[CHGNet 0.3.0 (machine-learned potential)] zinc-blende aluminium arsenide (space group F-43m), [110] axis strained uniaxially by +1.5%: energy difference ΔE with respect to the unstrained lattice = 0.427 meV/atom, applied uniaxial stress (σ > 0 for tension) = 0.507 GPa
[PET-OMAD-S (machine-learned potential)] wurtzite magnesium monosulfide, wurtzite starting geometry: B0 = 56 GPa; vs observed: MgS (Fm-3m): bulk modulus = 78.9 GPa (powder, high-pressure equation of state)